Q: What does r2SCAN+rVV10 give for trigonal Si6C8N3F15 (P3)?
A: The elastic shear modulus is 34 GPa and the tensile modulus is 84 GPa.

Task: estimate the r2SCANh result for tetragonal yttrium oxyselenide (Y2O2Se) (I4/mmm).
Answer: calculated electronic band gap 3.17 eV

Experiment gives TlTaS3 (chain structure of edge-sharing double octahedra, Pnma) a band gap of 0.78 eV (powder, optical measurement).
Task: estimate the HSE06 result for orthorhombic TlTaS3 (Cmc21).
Answer: calculated minimum direct band gap 1.55 eV

Experiment gives NiF2 (P42/mnm) a band gap of 9.0 eV.
Q: What does r2SCAN+U give for rutile nickel fluoride (P42/mnm)?
A: The calculated minimum direct band gap is 4.77 eV.

Q: What does r2SCAN give for cubic Nb2MoOs (Fm-3m)?
A: The density is 12.03 g/cm^3, the decomposition energy ΔE_d (compound minus competing phases) is -82 meV per atom, the crystal binding energy relative to isolated atoms is 6.97 eV per atom and the density of states at the Fermi energy is 0.327 per eV per atom.

Task: estimate the r2SCAN+rVV10 result for MnSb4Se7 (C2/m).
Answer: density 5.71 g/cm^3, decomposition energy ΔE_d (compound minus competing phases) 14 meV per atom and crystal binding energy relative to isolated atoms 3.18 eV per atom

Q: What does r2SCAN+rVV10 give for rhombohedral TlIn(CN2)2 (R-3m)?
A: The density is 5.67 g/cm^3 and the crystal binding energy relative to isolated atoms is 4.91 eV per atom.

Q: What does r2SCAN give for orthorhombic Li2AgF4 (Aea2)?
A: The V/N is 12.7 Å3/atom.

Q: What does G0W0@r2SCAN (with r2SCAN's spin-orbit coupling added) give for cubic Cs3BiF6 (Fm-3m)?
A: The calculated min. direct gap (G0W0, incl. SOC) is 6.92 eV and the calculated energy of the minimum direct gap above E_g in G₀W₀ with SO coupling is 0.14 eV.

Q: What does r2SCAN+rVV10 give for Cs2CuHgCl6 (P42/mnm)?
A: The elastic shear modulus is 14 GPa and the tensile modulus is 34 GPa.

Q: What does r2SCAN give for orthorhombic SrMg2Pd (Cmcm)?
A: The net magnetization is 0.00 μ_B/atom.

Task: estimate the r2SCAN result for monoclinic Lu3Co4Al5 (Pm).
Answer: formation energy per atom -0.36 eV per atom

Q: What does PBE give for orthorhombic Cs2Mn3Se4 (Ibam)?
A: The maximum atomic magnetic moment μ_max is 3.97 μB, the J_s is 0.00 T and the lowest energy among non-FM spin configurations, referenced to FM is -372 meV per magnetic atom.

Task: estimate the r2SCAN result for GdWB2 (Pmmn).
Answer: formation energy per atom -0.44 eV per atom

Q: What does r2SCAN give for hexagonal SrIr2ZnIn2 (P6/mmm)?
A: The V/N is 20.4 Å3/atom.

Q: What does HSE06+D3 give for monoclinic NaAuCl2 (C2/m)?
A: The formation energy per atom is -1.11 eV per atom.